Computed values

Compound, Space group, Case, Functional, Remark, Result, measured
SrTcO3, -, "(110) thin film, about 10 Å thick (on the ordered crystal's own axes), with Se for the outermost O", WC, doubtful: the gap is so narrow that the bands may be crossed or inverted, theoretical bandgap energy 0.07 eV, -
RbSbS2, P-1, "As-on-S substitution (As(S)) (site 4 of 4), 1 in 16", DSH, doubtful: the result may have an error that comes from the set-up or the analysis, largest atomic spin magnetic moment 0.468 μ_B, -
(010)-oriented La6Co2N surface, C2/m, 5.7 Å film, PBEsol, -, average nearest-neighbor distance 2.343 Å; z_max − z_min of the slab's atomic positions 4.429 Å; minimum nearest-neighbour distance 2.181 Å, -
(100)-oriented Ti8Si surface, I4/mmm, 4.3 Å film, PBEsol, -, work function 3.55 eV, -
CoRh2Se3S, R-3m, -, SevenNet-0 (machine-learned potential), -, G_Hill 21.19 GPa; isotropic Young's modulus in the Voigt–Reuss–Hill (VRH) scheme 58.99 GPa; max. Γ phonon freq. (computed cell) 317.7 cm^-1; CoRh2S4–CoRh2Se4 mixing energy (Fd-3m endmembers as reference) 5.806 meV/atom; Poisson's ratio from the Hill-averaged bulk and shear moduli 0.392; polycrystalline longitudinal sound velocity 4.173 km/s, -
MgCdSSe, P3m1, "neutral H interstitial, 48-atom cell", HSE06, doubtful, total magnetic moment per cell 0.500 μ_B; largest atomic spin magnetic moment 0.104 μ_B, -
NaAsS2, C2/c, -, HSE06, -, theoretical Eg^dir 2.323 eV, NaAsS2 (P21/c): band gap = 2.23 eV
V3Mo3Al, P-1, "(100) surface, 10.2 Å film", HSE12, -, work function 4.36 eV, -
(010)-oriented ordered GaP0.5Sb0.5 surface, Cm, 4.1 Å film, PBEsol, -, ionization energy 5.13 eV, -
SrFe2PAs, I4mm, -, HSE06, -, electronic DOS in a window of about ±0.4 eV centered on the Fermi energy 0.367 states/eV per atom, -
KNaRu2O6, C2/c, "Li-on-Na substitution (Li(Na)), 16.7% Li", HSE06, not the ground state, theoretical largest spacing between adjacent energy levels near the Fermi level 2.299 eV; theoretical energy gap between occupied and unoccupied states 2.299 eV; total magnetic moment per cell 12 μ_B; largest atomic spin magnetic moment 0.488 μ_B, -
InMnF3, C2/m, -, MACE-MPA-0 (machine-learned potential), not the ground state, average volume per atom 20.2 Å³ per atom, -